Calculated properties

We ran r2SCAN+SOC on PtIn2 (Fm-3m) and found that its E_f is -0.58 eV per atom. When Gd1 La1 O8 Ta2 (P-1, #2) (2/2 superlattice) is calculated with DFT-PBEsol, the magnetic moment per atom is 0.58 μ_B/atom. We ran DFT-HSE06 on CsNiCl3-type cesium cadmium tribromide and found that its calculated electronic band gap is 4.16 eV. As measured, it has an optical gap of 4.1 eV (experimental value quoted from earlier work). We ran DFT-r2SCAN on Sb1 Se1 Te1 (C2/m, #12) and found that its directional harmonic mean hole mass ⟨1/mh*⟩⁻¹ is 0.433 mₑ. When TiPt2Se6 (R-3) is calculated with MS-B86bl (remark: doubtful: it includes the strain energy of another functional's geometry), the E_f is -0.54 eV per atom. When HfZrTeSe (Pm) (2 + 2 superlattice) is calculated with DFT-PBEsol, the calculated electronic band gap is 0.00 eV. We ran PET-OMat-S (machine-learned potential) on Ba2 C1 I2 N1 P1 (Cm, #8) and found that its atomic volume is 35.3 Å3/atom. We ran DFT-HSE06 on Ge2SnPbC2 (Imm2) (1 + 1 superlattice) (remark: doubtful: the cells may differ in a second way, such as a distortion that only some of them made, so their differences needn't come from the stated change) and found that its E_f is 0.87 eV per atom.